Computed values

Q: What does PBE give for Bi1 Li1 O3 (R-3c)?
A: The average volume per atom is 12.4 Å³ per atom.

Q: What does PBE give for As7 Ga5 In2 (P1) (biaxially strained by +1.2% in the (100) plane) (remark: doubtful: it relaxed to a cell whose proportions differ from the given one's by over 8%)?
A: The average volume per atom is 25.8 Å³ per atom.

Q: What does r2SCAN give for Mo1 O12 W3 (I4mm) (uniaxially strained by +1.6% along [001])?
A: The average volume per atom is 14.2 Å³ per atom.

Task: estimate the GFN1-xTB (tight binding) result for In3GaN4 (P3m1) (+1% biaxial strain in the (0001) plane).
Answer: average volume per atom 16.3 Å³ per atom

Q: What does PET-MAD-S 1.6 (machine-learned potential) give for In1 Si1 (I-4m2)?
A: The average volume per atom is 21.1 Å³ per atom.

Q: What does PBE+D3(BJ) give for In2GaSe2S (Cm) (+1.6% biaxial strain in the (100) plane)?
A: The average volume per atom is 27.3 Å³ per atom.

Q: What does PBEsol give for Hg7 Mg1 O8 (P3m1)?
A: The average volume per atom is 16.5 Å³ per atom.

Task: estimate the r2SCAN result for L12 ScGa3 (Pm-3m).
Answer: average volume per atom 16.9 Å³ per atom
In the lab, it shows a volume of 17.17 Å³/atom (diffraction).

Task: estimate the SCAN result for Bi2 In1 Tl1 (P4/mmm).
Answer: average volume per atom 30.4 Å³ per atom

Q: What does PBEsol give for layered perovskite Sr2MoO4 (I4/mmm) (-3% biaxial strain in the (001) plane)?
A: The average volume per atom is 13.3 Å³ per atom.

Task: estimate the optB88-vdW result for As2 Cl2 In1 Ta1 (Pm) (biaxially strained by -0.8% in the (001) plane).
Answer: average volume per atom 26.5 Å³ per atom

Task: estimate the PBE+U result for Cu2 Nb1 O6 Ta1 (R3).
Answer: average volume per atom 11.4 Å³ per atom

Task: estimate the GFN1-xTB (tight binding) result for W2SSe3 (P2/m) (+2% biaxial strain in the (001) plane).
Answer: average volume per atom 19.0 Å³ per atom

Q: What does PET-OMAD-S (machine-learned potential) give for ZrAl3-type Pd3Tl (I4/mmm)?
A: The average volume per atom is 16.1 Å³ per atom.

Task: estimate the vdW-DF-cx result for Pb3Hg2Se5 (C2/m).
Answer: average volume per atom 26.8 Å³ per atom

Task: estimate the PET-OMat-S (machine-learned potential) result for Hg1 Pb3 Se1 Te3 (R3m).
Answer: average volume per atom 43.1 Å³ per atom

Task: estimate the MS2 result for YAlO3 (R-3c) (-3.6% uniaxial strain along [0001]).
Answer: average volume per atom 9.8 Å³ per atom
Experimentally, unstrained YAlO3 (P63/mmc) has a volume of 12.34 Å³/atom (diffraction).

Task: estimate the SCC-DFTB (tight binding) result for beta-tin Si.
Answer: average volume per atom 16.6 Å³ per atom
As measured, Si (Fd-3m) has a volume of 20.02 Å³/atom (298 K, diffraction).

Q: What does PET-OMat-S (machine-learned potential) give for Mo1 Nb3 W4 (Cmm2) (biaxially strained by -1% in the (001) plane)?
A: The average volume per atom is 16.7 Å³ per atom.

Task: estimate the SevenNet-0 (machine-learned potential) result for K3 Nb2 O9 Sb1 (P4/mmm).
Answer: average volume per atom 13.3 Å³ per atom

Task: estimate the PET-OMat-S (machine-learned potential) result for As2 In5 Sb3 (R3m).
Answer: average volume per atom 33.7 Å³ per atom

Q: What does PBE give for As2 In3 N1 (I-4m2)?
A: The average volume per atom is 24.4 Å³ per atom.

Q: What does PBEsol give for Pt3 Ru5 (P-6m2) (biaxially strained by +1.6% in the (0001) plane)?
A: The average volume per atom is 14.2 Å³ per atom.

Task: estimate the optB86b-vdW result for Pd (Fm-3m).
Answer: average volume per atom 14.9 Å³ per atom
In the lab, it shows a volume of 14.71 Å³/atom (diffraction).

Q: What does PET-OMat-S (machine-learned potential) give for Ge6 Hf2 Ni3 Pt3 Zr4 (P-4m2)?
A: The average volume per atom is 18.4 Å³ per atom.

Q: What does MACE-MPA-0 (machine-learned potential) give for Mn1 Mo1 (R-3m) (remark: not the ground state)?
A: The average volume per atom is 14.1 Å³ per atom.

Q: What does PBE give for C1 Hf2 Si1 (Pmmn) (under 6 GPa pressure)?
A: The average volume per atom is 15.2 Å³ per atom.

Q: What does GFN1-xTB (tight binding) give for Ge1 Si1 (Pm)?
A: The average volume per atom is 23.1 Å³ per atom.

Q: What does MACE-MPA-0 (machine-learned potential) give for Al1 Ga1 In2 P4 (P3m1)?
A: The average volume per atom is 23.7 Å³ per atom.

Task: estimate the PBEsol result for N5 Ti3 Zr2 (C2/m) (uniaxially strained by +1% along [001]).
Answer: average volume per atom 10.4 Å³ per atom

Q: What does PBE+D3(BJ) give for Pd1 S2 (Pbca) (biaxially strained by +2% in the (001) plane)?
A: The average volume per atom is 17.8 Å³ per atom.
As measured, unstrained Pd1 S2 (Pbca) has a volume of 18.99 Å³/atom (diffraction).

Q: What does r2SCAN give for Al1 C3 Si1 Zr5 (R3m)?
A: The average volume per atom is 16.1 Å³ per atom.